Calculated properties

## Zn2GeSiBiSb3 (space group P1)
GGA-PBEsol results
DOS within ~0.2 eV of EF: 0.027 states/eV per atom

## CaYSbS (space group R3m)
HSE results
remark: doubtful
calculated direct band gap: 1.210 eV

## InPb (space group P4/mmm, #123), on the lattice of InSn
r²SCAN results
DOS within ~0.2 eV of EF: 0.446 states/eV per atom
mean carrier speed at the Fermi energy: 12.14 10⁵ m/s

## rhombohedral antimony (space group R-3m, #166), -1% biaxial strain in the (11-20) plane
DFT-LDA results
remark: doubtful: the k-mesh, or the interpolation on it, may be too coarse
DOS within ~0.2 eV of EF: 0.069 states/eV per atom

## Ni2CuAl4 (space group I4/mmm)
GGA-PBEsol results
atomic volume: 13 Å³ per atom

## NbMn4In (space group F-43m, #216)
HSE results
total magnetic moment per atom: 2.3 μB/atom

## BaCuSi (space group P63/mmc, #194)
AM05 results
ΔEf: -0.2 eV atom⁻¹

## KCuS (space group Cmcm)
GGA-PBEsol results
atomic volume: 30 Å³ per atom

## RhSn2 (space group Fm-3m, #225)
r²SCAN+rVV10 results
DOS within ~0.2 eV of EF: 0.360 states/eV per atom
mean carrier speed at the Fermi energy: 8.962 10⁵ m/s

## RuSn (space group Pm-3m, #221)
r²SCAN results
remark: without LO-TO splitting
ω_max(Γ): 163 1/cm

## SrPb5Si2Cl4 (space group C2/m)
r²SCAN results
atomic volume: 31 Å³ per atom

## TlHHfF6 (space group P1, #1)
HSE results
remark: without LO-TO splitting
ω_max(Γ): 1767 1/cm

## SrIn4 (space group I4/mmm, #139), on the lattice of KIn4
PET-MAD-S 1.6 (machine-learned potential) results
remark: without LO-TO splitting
ω_max(Γ): 162 1/cm

## RbAgNa2SeS (space group Imm2, #44), on the lattice of RbKNa2SeS
r²SCAN+SOC results
calculated band-gap energy: 0.9 eV

## YBaCuFeO5 (space group P4mm, #99), -1% uniaxial strain along [001]
PET-OMat-S (machine-learned potential) results
remark: not the ground state; without LO-TO splitting
ω_max(Γ): 602 1/cm
experimental value: unstrained YBaCuFeO5 (alloy, P4/mmm): highest zone-centre phonon 675 cm⁻¹ (300 K, Raman)

## LiInO2 (space group I-42d)
r²SCAN results
static dielectric constant ε0: 8

## YFI2 (space group P63/mmc, #194), -3% biaxial strain in the (11-20) plane
rVV10 results
E(ε) − E(0): 10.17 meV atom⁻¹
average in-plane normal stress (+ tensile, − compressive): -2.049 GPa

## Au3ZnAl2 (space group P4/mmm, #123)
GAM results
lowest Γ-point phonon frequency excluding acoustic modes (imaginary reported as negative): 59.37 1/cm

## zirconium tetrafluoride (ZrF4) (space group Fdd2, #43)
GGA-PBEsol results
static dielectric constant ε0: 9

## MgB2C2 (space group Pnnm, #58)
r²SCAN results
atomic volume: 9 Å³ per atom

## Fr5CuO2Se (space group P4/mmm), on the lattice of Fr5CuO2Po
r²SCAN results
calculated band-gap energy: 0.5 eV

## BaCd2N2 (space group P-3m1, #164)
GGA-PBEsol results
remark: doubtful: it relaxed to a cell whose proportions differ from the given one's by over 8%
ω_max(Γ) of the simulation cell: 439.4 1/cm

## Hg4S3Te (space group Cm, #8)
Stillinger-Weber (force field) results
atomic volume: 27 Å³ per atom

## Lu2S2O6ClF (space group Pm, #6)
GGA-PBEsol results
remark: doubtful
conduction-band effective mass: 1.29 m0